First-principles data

When Cd2Mg4TeSe5 [P1] (+2% uniaxial strain along [001]) is calculated with MACE-MPA-0 (machine-learned potential), the volume is 29 Å³ per atom.
We ran PBEsol on AlAuZr [F-43m] and found that its volume is 20 Å³ per atom.
We ran r²SCANh on Sn2Pb2Se2STe [Pmmm] and found that its volume is 29 Å³ per atom.
We ran optB88-vdW on TlNb2 [I4/mmm] and found that its volume is 20 Å³ per atom.
We ran PET-OMat-S (machine-learned potential) on V2Nb [I4_1/amd] and found that its volume is 15 Å³ per atom.
When Cd5ZnNi4Pd2 [I4/mmm] (at 6 GPa) is calculated with PET-OMAD-S (machine-learned potential), the volume is 14 Å³ per atom.
When CeCoGe3 [I4mm] (+0.5% uniaxial strain along [100]) is calculated with r2SCAN, the volume is 18 Å³ per atom. Experiment gives unstrained CeCoGe3 (I4mm) a volume of 18.34 Å³/atom (diffraction).
When awaruite (FeNi3) (+2.4% biaxial strain in the (001) plane) is calculated with HSE12s, the volume is 12 Å³ per atom. Measurements on unstrained FeNi3 (Pm-3m) find a volume of 11.14 Å³/atom (diffraction).
We ran PBEsol on Na2SrBr4 [C2/m] and found that its volume is 32 Å³ per atom.
When AlCaAs [I4/mmm] is calculated with PBEsol, the volume is 21 Å³ per atom.
We ran PET-OMat-S (machine-learned potential) on GaInP2 [R-3m] and found that its volume is 24 Å³ per atom.
We ran r2SCAN on Y2O3 [P6_3/mmc] and found that its volume is 15 Å³ per atom. In experiments on Y2O3 (Ia-3), the volume is 15.07 Å³/atom (298 K, diffraction).
When Zn3Zr2Ti [P4/mmm] is calculated with HISS, the volume is 17 Å³ per atom.
We ran r2SCAN on Zn4O3S [I-42m] (at 4 GPa) and found that its volume is 13 Å³ per atom.
When Ga7P2As2Sb3 [I-4m2] is calculated with SCAN+rVV10, the volume is 24 Å³ per atom.
When SnGeSiO6 [P312] (-4.5% biaxial strain in the (0001) plane) is calculated with rigid-ion Morse (force field), the volume is 9 Å³ per atom.